First-principles data

Compound; Space group; Case; observed; Method; Remark; Result
Ca2Al2O5 (C2A); No. 69; -; -; HSE06 hybrid DFT; -; volume 11.4 Å^3/atom
Ag3Al; No. 65; lattice parameters set to Zn3Al values; -; HSE06 hybrid DFT; doubtful: it relaxed to a cell whose proportions differ from the given one's by over 8%; lowest zone-centre optic mode frequency (negative when imaginary) 39.24 cm⁻¹
AuNCO; No. 63; -; -; r²SCAN+D3(BJ); -; "mass density 6.555 g/cm³; mean nearest-neighbour distance 1.409 Å; unit-cell edge length a 3.235 Å; b lattice parameter 13.39 Å; c 5.590 Å; average Au-site bond length (2 nearest neighbors) 2.051 Å"
Fe3PbGe2; No. 187; -; -; MACE-MPA-0 (machine-learned potential); -; formation energy per atom 0.12 eV/atom
KYS2; No. 164; -; -; HISS; -; calculated minimum direct band gap 4.593 eV
magnesiocoulsonite (MgV2O4); -; biaxially strained by +1% in the (001) plane; unstrained MgV2O4 (Fd-3m): volume = 10.66 Å³/atom (diffraction); r2SCAN meta-GGA; not the ground state; volume 10.5 Å^3/atom
Ti2Sn; No. 194; -; a = 4.653, c = 5.7 Å (Ni2In type); r2SCAN meta-GGA; -; "mass density 6.540 g/cm³; mean nearest-neighbour distance 2.757 Å; unit-cell edge length a 4.730 Å; c 5.621 Å; average Sn-site bond length (11 nearest neighbors) 2.931 Å"
Mg2CuGaS4; No. 121; -; -; MS2; -; formation energy per atom -1.06 eV/atom
ordered Ga2GeTe0.5Se0.5; No. 82; -; -; HSEsol+SOC; -; calculated E_gap 0.83 eV
ZrIrZnIn; No. 216; -; -; DFT (PBEsol); -; "C44 76.90 GPa; Poisson's ratio (Voigt–Reuss–Hill average) 0.411"
L11 PdAg; -; -; -; r2SCAN meta-GGA; -; formation energy per atom -0.08 eV/atom
TlGa2Al3As6; No. 156; -; -; r²SCAN+SOC; -; harmonic mean of the directional hole effective masses 0.135 m0
chalcopyrite zinc germanium diarsenide; -; biaxially strained by +2.4% in the (110) plane; unstrained ZnGeAs2 (I-42d): volume = 22.40 Å³/atom (diffraction); LC-ωPBE; -; volume 22.2 Å^3/atom
NiAl4Ga; No. 123; -; -; r2SCAN meta-GGA; -; volume 16.4 Å^3/atom
NaBiSe2; R-3m; -; -; DFT-LDA; -; volume 25.6 Å^3/atom
Mo2P3; No. 187; -; -; vdW-DF; -; electronic DOS in a window of about ±0.2 eV centered on the Fermi energy 0.242 states/eV per atom
ordered Cs1.5K0.5AuAs0.5P0.5; No. 6; -; -; HSE06 hybrid DFT; -; "harmonic mean of the directional hole effective masses 1.263 m0; enthalpy of mixing ΔH_mix from the Pm end members Cs3KAu2P2 and Cs3KAu2As2 2.709 meV atom⁻¹"
Mg2ZnO3; No. 187; biaxially strained by -1% in the (0001) plane; -; DFT (PBEsol); -; calculated E_gap 1.90 eV
Rb2NbSeBrCl4; I4mm; -; -; DFT (PBEsol); -; "orientationally averaged electronic relative permittivity εr,∞ 3.858; orientationally averaged refractive index in the long-wavelength limit 1.964"
TiPdAg2; Pmmn; -; -; MACE-MPA-0 (machine-learned potential); -; "shear modulus (VRH average) 41.87 GPa; modulus of elasticity (Hill average) 112.6 GPa; Poisson's ratio (Voigt–Reuss–Hill average) 0.344; aggregate compressional wave velocity VP 4.373 km s⁻¹; polycrystalline transverse sound velocity 2.131 km s⁻¹; Debye temperature derived from elastic moduli 279.1 K"
PbRuTeO6; No. 149; biaxially strained by -1% in the (0001) plane; -; SevenNet-0 (machine-learned potential); -; lowest zone-centre optic mode frequency (negative when imaginary) 69.72 cm⁻¹
Zr3TiTa4Si4; Amm2; -; -; optB86b-vdW; -; electronic DOS in a window of about ±0.4 eV centered on the Fermi energy 0.549 states/eV per atom
ordered CaMg1.5Cd0.5Sb2; No. 8; -; -; DFT-LDA; doubtful; electron effective mass m* 0.28 m0
Cs2AlVTe4; No. 5; -; -; DFT (PBEsol); -; "shear modulus (VRH average) 5.54 GPa; modulus of elasticity (Hill average) 14.34 GPa; maximum phonon frequency at Γ (simulation cell) 317.6 cm⁻¹; maximum spin magnetic moment on a single atom 1.913 μB; enthalpy of mixing ΔH_mix from the C2/c end members CsVTe2 and CsAlTe2 40.06 meV atom⁻¹; Poisson's ratio (Voigt–Reuss–Hill average) 0.294"
RbCd4P2As; R-3m; +1% biaxial strain in the (0001) plane; -; DFT (PBEsol); -; volume 25.5 Å^3/atom
ordered Ti2CoAl1.5Ga1.5; No. 139; -; -; SOGGA; -; net magnetization 0.00 μB per atom
Lu2ZnTiO6; No. 148; -; -; B1WC; -; calculated E_gap 4.71 eV
Ta2NbC3; No. 129; -; -; WC; -; electronic DOS in a window of about ±0.4 eV centered on the Fermi energy 0.313 states/eV per atom
AlScIn2N4; I4/mmm; at 8 GPa; -; r2SCAN meta-GGA; -; lowest zone-centre optic mode frequency (negative when imaginary) -162.9 cm⁻¹
RhNi2Ag3; No. 123; -; -; DFT (PBEsol); -; "polycrystalline transverse sound velocity 2.303 km s⁻¹; Debye temperature derived from elastic moduli 319.8 K"
HfTiNbN3; No. 107; -; -; HSE06 hybrid DFT; -; calculated E_gap 0.00 eV
MoP (molybdenum monophosphide); No. 109; -; -; TPSS; -; "electronic DOS in a window of about ±0.2 eV centered on the Fermi energy 0.594 states/eV per atom; Fermi velocity averaged over the Fermi surface 4.063 10⁵ m/s"